## tetragonal ZrSiSe (P4/nmm)
r2SCAN results
solar-weighted absorptance of a planar surface: 54 %
plasmonic figure of merit −ε′/ε″ at 633 nm: 0.00
reflectance at 633 nm: 39 %
daylight transmittance at a film thickness of 10 nm: 32 %
polarised reflectance contrast ΔR at 633 nm: 5 points
ωp,mid/ωp,max (principal values): 1

## trigonal Mg₃BiSb (P3m1)
HSE06 results
calculated direct band gap: 0.99 eV

## rosiaite-type CaSb₂O₆
r2SCAN+rVV10 results
cell volume per atom: 13.2 Å³ per atom
observed: volume 13.27 Å³/atom (294 K, diffraction)

## orthorhombic LiMg₂In₃ (Pmma)
r2SCAN results
D_calc: 5.08 g/cc
energy above the convex hull of competing phases: 43 meV/atom
cohesion energy: 2.21 eV atom⁻¹
N(EF): 0.33 per eV per atom

## La3Si4 (Immm)
PBEsol results
cell volume per atom: 23.1 Å³ per atom

## BaNi2P4 (Immm)
r2SCAN results
solar-weighted absorptance of a planar surface: 55 %
plasmonic figure of merit −ε′/ε″ at 633 nm: 0.00
reflectance at 633 nm: 42 %
daylight transmittance at a film thickness of 10 nm: 36 %
polarised reflectance contrast ΔR at 633 nm: 15 points

## cubic TiTa₂W (F-43m)
r2SCAN+rVV10 results
calculated band-gap energy: 0.00 eV

## orthorhombic Sr₄SnTe₅ (Imm2), gap: HSE06, wavelength: 589, thickness: 500
r2SCAN with spin-orbit coupling, by independent particles and with the shift to HSE06's gap, at long wavelengths results
zero-frequency IPA refractive index n(0) including spin–orbit interaction: 2.80
long-wavelength birefringence in the independent-particle approximation with spin-orbit coupling: 0.310

## tetragonal CaNi₂Si₂ (I4/mmm)
PBEsol results
D_calc: 4.76 g/cc
N(EF): 0.56 per eV per atom

## LiPN2 (I-42d)
a learned potential, harmonic, on a structure that the potential relaxed and DFT didn't results
lowest zone-center optical phonon frequency (MLIP, imaginary shown as negative): 326 1/cm
ω_max(Γ) (MLIP, no LO-TO splitting): 1083 1/cm
lowest cell-doubling zone-boundary phonon frequency (MLIP, imaginary modes shown as negative): 145 1/cm
most negative phonon frequency (MLIP, 0 if no imaginary modes): 0 1/cm
maximum phonon frequency (machine-learning potential): 1226 1/cm
average vibrational frequency calculated with a machine-learned force field: 588 1/cm

## Au2In3 (P-3m1)
r2SCAN results
enthalpy of formation: -0.23 eV atom⁻¹

## YRu2OsB2 (Cmmm)
r2SCAN results
enthalpy of formation: -0.47 eV atom⁻¹